{"formula": "ZnInNS", "sg": "R3m", "xc": "hybrid DFT (HSE06)", "calculated band gap [eV]": 1.03}
{"formula": "Cu2Te", "sg": "P-3m1", "xc": "r2SCAN+D4, from the Fermi surface", "mean plasma frequency [eV]": 6.30}
{"formula": "Ge3SiO8", "sg": "P3221", "xc": "hybrid DFT (HSE06)", "calculated least direct gap [eV]": 5.88, "calculated band gap with spin-orbit coupling [eV]": 5.85}
{"formula": "Ba2Hf3O8", "sg": "C2/m", "xc": "DFT (r2SCAN)", "lattice thermal conductivity in its best direction at 300 K by the Boltzmann equation in r2SCAN [W/(m K)]": 6.98}
{"formula": "Mg2Al2O5", "sg": "P-3m1", "xc": "hybrid DFT (HSE06)", "calculated least direct gap [eV]": 3.85}
{"formula": "LaV3O9", "sg": "P21/m", "xc": "DFT (r2SCAN)", "shear modulus [GPa]": 21, "Young's modulus [GPa]": 59}
{"formula": "zinc-blende GaN", "sg": "F-43m", "xc": "DFT (r2SCAN)", "energy of formation [eV/atom]": -0.65, "expt.": "GaN (P63mc): formation enthalpy -130 kJ/mol (a quantity whose measured values have been debated)"}
{"formula": "LaZnGeH", "sg": "P3m1", "xc": "hybrid DFT (HSE06)", "calculated band gap [eV]": 0.54}